Q: What does PBE+U give for Gd3PbVO8 [Cmcm]?
A: The magnetization M is 0.00 Bohr magnetons per atom.

Q: What does PBE+U give for Ag2Mn2TeO6 [C2/m]?
A: The magnetization M is 0.00 Bohr magnetons per atom.

Task: estimate the vdW-DF-C09 result for CaCu5-type YCo₅.
Answer: magnetization M 1.09 Bohr magnetons per atom
When it is measured, the saturation moment per atom is 1.37 μB (CaCu5 type, 1.4 K).

Q: What does PBEsol give for AlCo [#187]?
A: The magnetization M is 0.30 Bohr magnetons per atom.

Q: What does PBE give for VTi3O8 [C222]?
A: The magnetization M is 0.08 Bohr magnetons per atom.

Q: What does LDA give for nickel phosphorus triselenide [#146] ((0001) in-plane biaxial strain of +1.5%, no out-of-plane cell relaxation)?
A: The magnetization M is 0.00 Bohr magnetons per atom.

Task: estimate the PBEsol result for Rb2KVF6 [Fm-3m] (-3.6% uniaxial strain along [111]).
Answer: magnetization M 0.20 Bohr magnetons per atom

Task: estimate the LDA result for Co₅Ag₂Cu [#156] ((0001) plane strained biaxially by -2.25%).
Answer: magnetization M 0.96 Bohr magnetons per atom

Task: estimate the RPBE result for MnFePtNi [#25] (remark: doubtful).
Answer: magnetization M 0.00 Bohr magnetons per atom

Task: estimate the MS2 result for NdAlGe [#109].
Answer: magnetization M 1.10 Bohr magnetons per atom
Experiment gives it a saturation moment per atom of 0.9367 μB (tetragonal LaPtSi type, 1.8 K, high-field magnetisation).

Q: What does r2SCAN give for Mg₂CoZn₂O₅ [#166]?
A: The magnetization M is 0.30 Bohr magnetons per atom.

Task: estimate the PBEsol result for IrPtCo₂Cu₂ [#156] (uniaxial strain ∥ [0001]: +1.5%, transverse dimensions constant).
Answer: magnetization M 0.63 Bohr magnetons per atom

Q: What does r2SCAN give for Cr₅FeSe₃Te₃ [#156] ((0001) plane strained biaxially by -1.5%)?
A: The magnetization M is 1.77 Bohr magnetons per atom.

Task: estimate the PBE+U result for Cs₂TlVF₆ [#166].
Answer: magnetization M 0.20 Bohr magnetons per atom

Q: What does PBEsol give for CuMn₄O₈ [#166]?
A: The magnetization M is 0.85 Bohr magnetons per atom.

Q: What does HSE06 give for RbKMnF₄ [#107]?
A: The magnetization M is 0.71 Bohr magnetons per atom.